Simulation summary

C<sub>2</sub>CuN<sub>3</sub> (Pnma) by DFT-PBEsol => volume 13.9 Å³/atom
Sr<sub>2</sub>Pd<sub>3</sub>CuBi<sub>4</sub> intermetallic (P-4m2) by DFT (r2SCAN) => volume 25.4 Å³/atom
vanadium palladium gold sulfide (V<sub>2</sub>PdAuS<sub>4</sub>) (P312) by CHGNet 0.3.0 (machine-learned potential) => volume 16.5 Å³/atom
cooperite (PtS), under biaxial strain of +1.5% in the (001) plane by DFT (r2SCAN) => volume 19.0 Å³/atom; vs lab value: unstrained PtS (P42/mmc): volume 18.36 Å³/atom (diffraction)
CaIrPd intermetallic (Imma) by DFT (r2SCAN) => volume 18.3 Å³/atom
AlAs<sub>3</sub>BIn (P3m1), P3m1 ordering, 50% unlike pairs by PET-MAD-S 1.6 (machine-learned potential) => volume 21.3 Å³/atom
HfZr<sub>2</sub>Mg<sub>3</sub> intermetallic (I4/mmm), under biaxial strain of -2% in the (110) plane by PET-OMAD-S (machine-learned potential) => volume 20.8 Å³/atom
C<sub>6</sub>H<sub>10</sub>O<sub>3</sub> (P3<sub>2</sub>) by SCAN+rVV10 => volume 8.0 Å³/atom; vs lab value: volume 8.81 Å³/atom (180 K, diffraction)
cesium gold germanide (Cs<sub>3</sub>AuGe<sub>4</sub>) (Pmmn), uniaxially strained by -1% along [010] by DFT-PBEsol => volume 35.1 Å³/atom; vs lab value: unstrained Cs3AuGe4 (Pmmn): volume 35.69 Å³/atom (diffraction)
L12 Co<sub>3</sub>Pt, under biaxial strain of -1.6% in the (110) plane by PET-OMat-S (machine-learned potential) => volume 11.3 Å³/atom
MgCuNiIn intermetallic (F-43m) by r2SCAN-L => volume 15.1 Å³/atom
zirconium cobalt silicide (ZrCo<sub>6</sub>Si<sub>6</sub>) (P6/mmm) by DFT-PBEsol => volume 11.7 Å³/atom
Ta15Ru (Pm-3m), at 2.5 GPa by DFT-PBEsol => volume 17.2 Å³/atom
La<sub>2</sub>PtPd intermetallic (Pmc2<sub>1</sub>) by PET-OMat-S (machine-learned potential) => volume 25.5 Å³/atom
VNi (R-3m) by DFT-PBEsol => volume 11.6 Å³/atom
Sr<sub>4</sub>AuCd<sub>3</sub> intermetallic (Pmm2) by SevenNet-0 (machine-learned potential) => volume 34.4 Å³/atom